Computed values

Within r2SCAN+rVV10, ordered Sc₀.₇₅Al₀.₂₅N in Pm3̄m (-2.25% strain along the [001] axis, no transverse cell relaxation) is found to have a calculated band gap of 0.64 eV.
Within WC, AlAu₂Mg in Fm3̄m is found to have a density of states within about 0.2 eV of the Fermi energy of 0.266 states/eV per atom and a mean carrier speed at the Fermi energy of 13.02 10⁵ m/s.
AlAg₂F₅ in Immm was studied in DFT-LDA, where its calculated band gap equals 1.26 eV.
Nb4C2SiSn in P-6m2 (on the lattice of Hf4C2SiSn) was studied in r2SCAN-L, where its calculated band gap equals 0.00 eV.
NbZrSe₂Te₂ in P2/m was studied in rVV10, where its ΔHf equals -0.80 eV per atom.
HgN₆ in C2 (lattice fixed to that of ZnN₆) was studied in DFT (PBEsol) (remark: doubtful: two programs disagree under PBEsol), where its calculated band gap equals 1.60 eV.
Measurements on CuSbS2 (Pnma) find an optical gap of 1.5 eV (surface oxidised to antimony oxide, optical measurements). chalcostibite copper antimony disulfide was studied in hybrid DFT (HSE06), where its calculated band gap equals 1.59 eV.
Within DFT (r2SCAN), CaSr₂Sb₂ in Cmc2₁ (remark: without LO-TO splitting) is found to have a highest optical phonon frequency at Γ of 223 cm-1.
Within N12, Y₂C₃N₆ in C2/m ((001) in-plane biaxial strain of +2.4%) is found to have a calculated minimum direct band gap of 2.726 eV.
In experiments on CdTe (F-43m), the thermal conductivity is 0.06 W/(cm K) (298 K, approximate value). Within PET-MAD-S 1.6+D3(BJ) (machine-learned potential), zinc-blende cadmium telluride in F4̄3m (remark: doubtful) is found to have a mean κ_lat (T = 300 K) of 5.040 W/m-K and a directionally averaged lattice thermal conductivity at 300 K without isotope scattering of 5.149 W/m-K.
CaAuCu4 in F-43m was studied in vdW-DF3-opt2, where its density of states within about 0.2 eV of the Fermi energy equals 0.479 states/eV per atom.
Within hybrid DFT (HSE06), MoGeSi in Imm2 (lattice fixed to that of TiGeSi) is found to have a calculated band gap of 0.00 eV.
MgY4Ga3 in P4/mmm was studied in DFT (r2SCAN), where its V/N equals 23.5 Å3/atom.
Within r2SCAN+rVV10, AlZr₂Ag in P4/mmm (lattice fixed to that of MgZr₂Al) is found to have a density of states within about 0.2 eV of the Fermi energy of 0.931 states/eV per atom and a mean carrier speed at the Fermi energy of 3.853 10⁵ m/s.
WAlO4 in Cmmm (-2% biaxial strain in the (001) plane) was studied in DFT (PBEsol) (remark: without LO-TO splitting), where its highest optical phonon frequency at Γ equals 915 cm-1.
TiGe in P2₁3 (lattice fixed to that of CrGe) was studied in hybrid DFT (HSE06) (remark: without LO-TO splitting), where its highest optical phonon frequency at Γ equals 385 cm-1.
WCo₂Si₃ in P4̄m2 was studied in hybrid DFT (HSE06) (remark: without LO-TO splitting), where its highest optical phonon frequency at Γ equals 424 cm-1.
In₃NaP₂Te₂ in P4̄m2 (-3% (001) biaxial strain, out-of-plane dimension fixed) was studied in HISS, where its lowest zone-centre optic mode frequency (negative when imaginary) equals 16.81 cm-1.
Au₂Ta in I4/mmm was studied in hybrid DFT (HSE06) (remark: without LO-TO splitting), where its highest optical phonon frequency at Γ equals 149 cm-1.
Within DFT (r2SCAN), NiCu₂SiO₄ in P2/m (-0.8% [001] uniaxial strain) is found to have a net magnetic moment μ of 0.25 μ_B/atom.
Within DFT (r2SCAN), ordered Sn₀.₆Ge₀.₄ in Imm2 is found to have a ΔHf of 0.06 eV per atom.
SrAs₂O₆ in P3̄1m was studied in DFT (PBEsol), where its frequency of the highest optical mode at Γ in the computed cell equals 726.7 cm-1.
Within DFT (PBEsol), TiCo₂Si₂ in I4/mmm is found to have a lowest zone-centre optic mode frequency (negative when imaginary) of 175.6 cm-1, a ρph(300 K) in the ab plane of 22.91 μΩ cm, a ρph(300 K) along c of 9.558 μΩ cm, a λe-ph of 0.245 and a mean free path of electrons at 300 K of 7.398 nm.
Within DFT-LDA, Mg₄S₂SeTe in I4̄2m is found to have a ΔHf of -1.25 eV per atom.
Within HSEsol, Pt₅Zr in Cmmm is found to have a calculated band gap of 0.00 eV.
BiIn₂LaTe₄ in P2/m ((001) in-plane biaxial strain of +3.6%) was studied in DFT (PBEsol), where its calculated band gap equals 0.00 eV.
Experiment gives MgSiO3 (R-3) a highest zone-centre phonon of 802 cm⁻¹ (powder, 293 K, Raman spectroscopy). Within PET-OMat-S (machine-learned potential), magnesium metasilicate (MgSiO₃) in R32 (remark: without LO-TO splitting) is found to have a highest optical phonon frequency at Γ of 803 cm-1.
Within DFT (r2SCAN), InCdLiSe₃ in Cm ((001) in-plane biaxial strain of -1.2%) (remark: without LO-TO splitting) is found to have a highest optical phonon frequency at Γ of 372 cm-1.
Within MACE-MPA-0 (machine-learned potential), ZnPdYGe₂ in I4̄m2 is found to have a modulus of rigidity (Hill average) of 36.67 GPa, a Young's modulus E in the Hill approximation of 97.67 GPa, a stiffness matrix element C11 of 147.5 GPa, a stiffness matrix element C12 of 61.23 GPa, a stiffness matrix element C13 of 76.14 GPa and a stiffness matrix element C33 of 151.2 GPa.
Within MVS, Li4BaAs2 in R-3m is found to have a CBM effective mass of 0.45 mₑ.
Experimentally, Sb2Se3 (Pnma) has a formation enthalpy of -128.7 kJ/mol (298.15 K). orthorhombic antimony selenide in Pnma was studied in optB88-vdW, where its ΔHf equals -0.27 eV per atom.
YScO4 in Cm was studied in hybrid DFT (HSE06) (remark: without LO-TO splitting), where its highest optical phonon frequency at Γ equals 1008 cm-1.